* BaGa$_2$O$_4$ (barium gallate) in P2$_1$, #4, (001) surface plane: the study of adsorption in HSE06+D4 (starting from r²SCAN's structures) adsorption energy ΔE_F calculated with HSE06+D4 0.001 eV
* FeMnY$_2$O$_6$ in P2$_1$/c, #14, (001) surface plane, on: cation: r²SCAN+U cation-site NH$_3$ adsorption energy -1.16 eV
* Ga$_4$CoLu$_2$Ge$_2$ in I4/mmm, #139, (101) surface plane, non-spin-polarized: DFT (r2SCAN) specific surface energy 1.26 J m⁻²
* half-Heusler SnPtMn in F$\bar{4}$3m, #216, neutral vacancy on the Mn sublattice: r²SCAN with the RPA's correction Mn vacancy formation energy with RPA correction 2.00 eV
* SnZnP$_{14}$ in Pnma, #62: hybrid DFT (HSE06) calculated band gap E$_g$ 1.90 eV; vs measured: band gap = 1.6 eV
* Pd$_3$Ta$_2$Se$_8$ in Pbam, #55: hybrid DFT (HSE06) calculated band gap E$_g$ 1.24 eV
* Ti$_2$CsOTe$_2$ in P4/mmm, #123: r²SCAN+rVV10, with faces that a learned potential relaxed and DFT didn't 5 nm particle formation energy from slabs optimized with a machine learning potential rather than DFT -1.592 eV/atom
* Mo4Co2C in Fd-3m: DFT (r2SCAN) maximum local moment m$_{max}$ 1.04 Bohr magnetons, magnetic polarization J 0.24 T, absolute value of the spin polarization at E$_F$ 35 %, min(E$_{non}$-FM) − E$_{FM}$ 23 meV per magnetic atom
* orthorhombic dicalcium silicide: r²SCAN+rVV10 formation energy per atom -0.56 eV/atom; vs measured: formation enthalpy = -168 kJ/mol (powder, 298 K, Knudsen effusion mass spectrometry and microbalance)
* weberite-type AlZnAg$_2$F$_7$: hybrid DFT (HSE06) calculated band gap E$_g$ 3.87 eV
* Aurivillius-phase calcium bismuth tantalate in Cmc2$_1$, #36, (100) surface plane: DFT (r2SCAN) ionization energy 7.58 eV
* nickel orthosilicate spinel: DFT (r2SCAN) density ρ 5.35 g cm⁻³, decomposition energy (negative if stable) 4 meV/atom, atomization energy per atom 5.58 eV/atom; vs measured: density = 5.351 g/cm³ (spinel, single crystal, 298 K)
* ordered CuIn$_{0.5}$Ga$_{0.5}$Te$_2$ in I$\bar{4}$, #82: HSE06+D3 magnetic moment 0.00 Bohr magnetons per atom
* Si$_{24}$TeSe$_{47}$ in P1, #1: rev-vdW-DF2 magnetic moment 0.00 Bohr magnetons per atom
* NiLaNa in P$\bar{3}$m1, #164: DFT (r2SCAN) density ρ 3.89 g cm⁻³, decomposition energy (negative if stable) 30 meV/atom, atomization energy per atom 3.37 eV/atom, density of states at the Fermi level 0.80 per eV per atom
* Ti$_2$SiC MAX phase, dilute solid solution of zinc: DFT (r2SCAN) solution energy of Zn on the Si site 0.17 eV, solution energy of Zn on the Si site at saturation 0.17 eV, relaxation volume of Zn on the Si site 3.5 Å³
* TiCrBr$_6$ in P$\bar{3}$1c, #163: r²SCAN+rVV10 G-modulus 11 GPa, elastic modulus (E) 26 GPa
* alpha-strontium germanate, Fe in an interstitial position: the study of a defect (r²SCAN, against HSE06's band edges) defect formation energy at mid-gap under the most favorable growth conditions 0.61 eV, energy to form the interstitial from its elemental reservoir at a mid-gap Fermi level 0.58 eV
* AgCu$_3$ in P4/nmm, #129, (001) surface plane: r²SCAN+rVV10 workfunction 4.43 eV
* HfSe$_5$ in Cmcm, #63: r²SCAN+rVV10 formation energy per atom -0.75 eV/atom
* InZnGeAs$_3$ in C222$_1$, #20: DFT (r2SCAN) formation energy per atom -0.26 eV/atom
* PtNi$_7$Si$_8$ in P$\bar{1}$, #2, O in an interstitial position: DFT (r2SCAN) O binding energy (one added atom) 0.45 eV, V(host + one O atom) − V(host) 8.3 Å³, difference in total cell magnetic moment (with minus without one interstitial O atom) 0.00 Bohr magnetons
* NiCo$_2$S$_4$ (nickel cobalt sulfide) in Fd$\bar{3}$m, #227: DFT (r2SCAN) minimum swap energy ΔE$_{swap}$ over pairs of unlike atoms 0.26 eV
* Ta3Nb2Ru in C2/m, (11-2) surface: DFT (r2SCAN) specific surface energy 2.63 J m⁻²
* Ga$_3$ZnZr$_2$ in Cm, #8: DFT (r2SCAN) bulk modulus K 119 GPa
* LiNbO3-type ZnSnO3 in R3c: r²SCAN+rVV10, averaged at 300 K mean hole effective mass m$_h$* 3.35 m_0
* SnSb$_4$Te$_7$ in P$\bar{3}$m1, #164: optB86b-vdW magnetic moment 0.00 Bohr magnetons per atom
* Ca$_3$GeSi$_2$O$_9$ in P$\bar{1}$, #2: DFT (r2SCAN) magnetic moment 0.00 Bohr magnetons per atom
* Cu$_2$BiLa$_3$O$_8$ in Amm2, #38, (013) surface plane: DFT (r2SCAN) (remark: may be polar) specific surface energy 0.88 J m⁻²
* ScBa$_2$SbO$_6$ in Fm$\bar{3}$m, #225: r²SCAN+rVV10 bulk modulus K 159 GPa
* ordered BeGeAs$_{1.5}$P$_{0.5}$ in C2, #5, Fe incorporated on the Ge sublattice: r²SCAN, against HSE06's band edges acceptor ionisation energy (E$_A$ − E$_V$) 0.20 eV, deepest defect energy level (above the VBM or below the CBM, whichever is closer) 0.20 eV
* TiSr$_3$O$_5$ in I4/mcm, #140, (100) surface plane: r²SCAN+rVV10 (remark: the crystal distorts in a learned potential) IE (semilocal DFT) 1.91 eV, semilocal electron affinity χ = E$_{vac}$ − E$_C$ -1.51 eV